Computed values

Compound, Space group, System, experimental value, Theory, Result
H2AlBr5, P1, -, -, HSEsol, calculated direct band gap 5.532 eV
WSeTe, Pm, -, -, DD-RSH-CAM, calculated direct band gap 1.648 eV
CaSc2TiO6, "R3, no. 146", -, -, GW (G0W0 from HSE06), calculated direct band gap 6.086 eV
InAl2NP2, "Cm, no. 8", -, -, HISS, calculated direct band gap 1.146 eV
BaMgTe2, Cmcm, -, -, GW (G0W0 from PBEsol), calculated direct band gap 2.652 eV
Cu2HgSiSTe2Se, "Cm, no. 8", "[001], [010] shear strain component = +2.4%", -, r²SCAN+D4, calculated direct band gap 0.353 eV
Zn6SSe5, "P3m1, no. 156", -, -, HISS, calculated direct band gap 2.950 eV
BeCN2, I-4m2, -1% uniaxial strain along [001], -, r²SCAN+D3(BJ), calculated direct band gap 4.670 eV
Ga4C2SSe, "I-4, no. 82", -, -, r2SCAN, calculated direct band gap 1.778 eV
NaLiSrSiO4, "I-4, no. 82", "biaxially strained by -3% in the (001) plane, cell otherwise fixed", -, GW (G0W0 from PBE), calculated direct band gap 7.851 eV
MgHg2Zn3Se6, "P3m1, no. 156", -, -, r²SCANh, calculated direct band gap 1.206 eV
GaAl2N3, I4/mmm, -1.6% biaxial strain in the (001) plane, "GaAl2N3 (alloy, P63mc): band gap = 4.87 eV (film, optical transmittance and reflectance)", LDA, calculated direct band gap 3.586 eV
titanium nitride bromide (TiNBr), "R-3m, no. 166", uniaxial strain ε = -2% along [11-20], -, optB88-vdW, calculated direct band gap 1.151 eV
silicon(IV) oxide (SiO2), "Pna21, no. 33", -, "SiO2 (P42/mnm): optical gap = 8.75 eV (single crystal, 290 K, optical absorption threshold)", PBEsol, calculated direct band gap 5.716 eV
tetragonal SrC2, I4/mmm, "-4.5% biaxial strain in the (001) plane, other dimensions held", -, HSE06, calculated direct band gap 3.535 eV; total energy per atom referenced to zero strain 33.28 meV per atom; average in-plane stress (σ_xx + σ_yy)/2 (tensile > 0) -6.961 GPa
GaBAs2, "R3m, no. 160", under 2.5 GPa pressure, -, HSE06, calculated direct band gap 1.234 eV
Mg2Zn3STe4, "R3m, no. 160", (11-20)-plane biaxial strain: +0.5%, -, HSE06, calculated direct band gap 2.070 eV
TlPS2Se2, "C2, no. 5", -, -, HSE06, calculated direct band gap 1.748 eV
ScAgSe2, "R3m, no. 160", uniaxial strain ε = -1.5% along [0001], -, MS-B86bl, calculated direct band gap 1.961 eV
In2O3, C2/m, +1.5% uniaxial strain along [100], "unstrained In2O3 (cubic bixbyite, Ia-3): optical gap = 3.75 eV", SCAN+rVV10, calculated direct band gap 1.247 eV
MgHg3S2Te2, "Pm, no. 6", "biaxially strained by +1.6% in the (001) plane, cell otherwise fixed", -, MN15, calculated direct band gap 1.447 eV
CaSn2N2, "R-3m, no. 166", -, -, HSE06+D3(BJ), calculated direct band gap 1.869 eV
CsKAuP, P21/m, at 1 GPa, -, B3LYP, calculated direct band gap 1.817 eV
CaZrSn2O7, C2, -, -, HSE06, calculated direct band gap 4.667 eV